First-principles data

| Crystal | Space group | System | Theory | Remark | Result | measured |
|---|---|---|---|---|---|---|
| InGaN2 | Cm | - | PET-OMAD-S (machine-learned potential) | - | energy of formation -0.29 eV/atom | - |
| PbSiC2 | P3m1 | (11-20) facet, 6.8 Å thick layer | LDA | - | ionization energy 4.95 eV | - |
| TaNbO5 | P2/m | - | PBEsol | - | energy of formation -2.75 eV/atom | - |
| NbMo5 | - | (100)-oriented film, approximately 8 Å thick, {111} in cubic notation | LDA | - | work function 4.26 eV | - |
| Mg3ZnO4 | P3m1 | (11-20) surface, 8.0 Å film | TPSS | doubtful: it includes the strain energy of another functional's geometry | surface energy 1.29 J/m2 | - |
| LuScOs4 | P6_3mc | - | PET-OMat-S (machine-learned potential) | - | shear modulus (Hill average) 60.72 GPa; Young's modulus (Hill average) 167.1 GPa; highest zone-centre vibration of the computed cell 235.4 cm⁻¹; energy of mixing from LuOs2 and ScOs2 in the P63/mmc structure -0.246 meV/atom; Poisson's ratio (Hill average) 0.376; longitudinal speed of sound in a polycrystal 4.404 km/s | - |
| Ag2HgSiTe4 | I-42m | (100) facet, 12.6 Å thick layer | PET-MAD-S 1.6 (machine-learned potential) | - | surface energy 0.36 J/m2 | - |
| Ga4Al2P5As | Pmm2 | Cd-on-Ga substitution (site 1 of 4), Cd doping level: 12.5% | PBEsol | - | lattice constant a 3.885 Å; lattice constant b 3.882 Å; lattice constant c 16.67 Å; mean distance from the doped site to its 4 nearest neighbours 2.506 Å; change in volume per atom 1.562 % | - |
| InGa2Al3As6 | P1 | neutral In antisite on the Al site (site 3 of 3), supercell size: 24 atoms, reference: pure elements | PBE | - | defect formation energy 0.66 eV | - |
| SnSi2 | P-3m1 | B-on-Si substitution (next to 1 Si and 3 Sn), 1 in every 16 substituted | PBE | doubtful | substitution energy 0.63 eV | - |
| CSi3 | R3m | - | MS2 | doubtful: it includes the strain energy of another functional's geometry | energy of formation 0.36 eV/atom | - |
| 4H-SnS2 | P63mc | sheet, 4 layers | HSEsol | - | calculated band gap 1.98 eV | bulk SnS2 (4-layer polytype, P63mc): band gap 2.22 eV (optical absorption) |
| InBAs2 | P3m1 | neutral missing As atom (3-fold site), periodic cell with 36 atoms | PBE+D3 | - | density of states within about 0.4 eV of the Fermi level 0.198 states/eV per atom | - |
| MgZn4Te5 | Cm | Br-on-Te substitution (site 5 of 5), 1 in every 15 substituted | r²SCAN | - | lattice constant a 7.625 Å; lattice constant b 4.397 Å; lattice constant c 17.97 Å; mean distance from the doped site to its 4 nearest neighbours 2.788 Å; change in volume per atom 0.889 % | - |
| Ca2Zr2SO5 | Pmn2_1 | - | PBEsol | doubtful: it includes the strain energy of another functional's geometry | energy of formation -3.09 eV/atom | - |
| Mg2PCl | P-6m2 | (11-20) facet, 6.7 Å thick layer | PBEsol | - | electron affinity 3.34 eV | - |
| ZrS2 | Pca2_1 | (100) facet, 6.4 Å thick layer | PBEsol | - | surface energy 1.06 J/m2 | - |
| Nb2S5 | Pmmn | two-dimensional (2D) nanosheet, 1 ML | r²SCAN+rVV10 | - | electron affinity 5.79 eV | - |
| CoFe | - | (010)-oriented film, approximately 8 Å thick, {110} in cubic notation | PBEsol | - | work function 5.06 eV | - |
| SrCl2 | - | (010)-oriented film, thickness ≈ 13 Å | HSE06 | - | calculated smallest direct gap 6.446 eV | - |
| Si3GeO8 | P2 | - | PBEsol+D3(BJ) | doubtful: it includes the strain energy of another functional's geometry | energy of formation -2.57 eV/atom | - |
| Ag3PS4 | Pmn2_1 | (100) facet, 3.8 Å thick layer | PBEsol | - | ionization energy 5.30 eV | - |
| Mg2ZnSi3N6 | Cm | - | PBE+D3(BJ) | - | mean distance from Zn to its 4 nearest neighbours 1.995 Å; mean distance from Mg to its 4 nearest neighbours 1.994 Å | - |
| CsAuZrN2 | P-4m2 | - | MACE-MPA-0 (machine-learned potential) | - | volume 22.3 Å³/atom | - |